Simulation summary

Q: What does PET-OMat-S (machine-learned potential) give for Ba2ZnAg3Sn4 (space group P-4m2)?
A: The G$_{VRH}$ is 13.13 GPa, the E$_{Hill}$ is 36.05 GPa, the elastic tensor component C$_{11}$ is 71.58 GPa, the elastic tensor component C$_{12}$ is 26.54 GPa, the elastic tensor component C$_{13}$ is 39.94 GPa and the elastic tensor component C$_{33}$ is 71.64 GPa.

Task: estimate the MS0 result for CoCu2Al4 (space group Cmmm).
Answer: average volume per atom 13.4 Å^3/atom

Task: estimate the PET-OMat-S (machine-learned potential) result for monoclinic ordered Hf$_{0.5}$Ti$_{0.5}$Se$_2$ (space group No. 8) (remark: doubtful: it includes the strain energy of another functional's geometry).
Answer: E$_{form}$ -1.20 eV per atom

Q: What does r2SCAN meta-GGA give for tetragonal Ni$_4$BSi (space group No. 123)?
A: The crystallographic density D$_x$ is 7.080 g/cc, the mean nearest-neighbor separation is 2.144 Å, the lattice constant a is 3.531 Å, the length of lattice vector c is 5.148 Å and the mean distance d$_{avg}$ of the 10 nearest atoms from the Ni site is 2.388 Å.

Task: estimate the r2SCAN meta-GGA result for orthorhombic BaLi$_4$Se$_3$ (space group No. 63).
Answer: E$_{form}$ -1.66 eV per atom

Q: What does r²SCAN+rVV10 give for C14H24N2NiO15P4 (space group C2/c) (-1% biaxial strain in the (001) plane)?
A: The net magnetic moment μ is 0.03 μ_B/atom.

Task: estimate the MACE-MPA-0 (machine-learned potential) result for rhombohedral Hf$_3$Cr$_2$C$_2$N$_3$ (space group No. 160).
Answer: average volume per atom 10.6 Å^3/atom

Task: estimate the GFN1-xTB (tight binding) result for trigonal In$_3$Al$_3$P$_5$Sb (space group No. 156).
Answer: average volume per atom 24.2 Å^3/atom

Task: estimate the PBEsol+DMFT result for cubic LaFe$_3$O$_4$ (space group No. 223) (on the lattice of LaAg3O4).
Answer: largest lasting magnetic moment of any d shell in the paramagnetic regime 3.688 μB and largest instantaneous d-electron local moment 3.739 μB

Task: estimate the HSE06 hybrid DFT result for rhombohedral ordered Hg$_{0.25}$Cd$_{0.75}$Te$_{0.25}$Se$_{0.75}$ (space group No. 160).
Answer: crystallographic density D$_x$ 6.112 g/cc, mean nearest-neighbor separation 2.691 Å, lattice constant a 8.854 Å, length of lattice vector c 10.83 Å and mean distance d$_{avg}$ of the 4 nearest atoms from the Hg site 2.722 Å

Task: estimate the DFT (PBEsol) result for cubic Ti$_3$IrN (space group No. 221).
Answer: compression modulus 228 GPa

Q: What does TPSS give for rhombohedral Pt$_2$AuSn$_4$ (space group No. 166)?
A: The electronic DOS in a window of about ±0.2 eV centered on the Fermi energy is 0.326 states/eV per atom.

Q: What does SevenNet-l3i5 (machine-learned potential) give for cubic Ba$_2$SrIrO$_6$ (space group No. 225)?
A: The average volume per atom is 16.3 Å^3/atom.
In experiments on Ba2SrIrO6 (R-3m), the volume is 15.63 Å³/atom (298 K, diffraction).

Task: estimate the r2SCAN meta-GGA result for orthorhombic TaW$_3$Cu$_2$ (space group No. 65) (+1.5% uniaxial strain along [010]).
Answer: electronic DOS in a window of about ±0.2 eV centered on the Fermi energy 0.672 states/eV per atom, strain-induced change in total energy 2.702 meV/atom and applied uniaxial stress (σ > 0 for tension) 4.031 GPa

Task: estimate the SOGGA result for hexagonal HfMoS$_2$Te$_2$ (space group No. 187) (remark: doubtful: it includes the strain energy of another functional's geometry).
Answer: E$_{form}$ -0.84 eV per atom

Q: What does r2SCAN meta-GGA give for Ni2CuSb (space group P4/mmm)?
A: The average volume per atom is 13.1 Å^3/atom.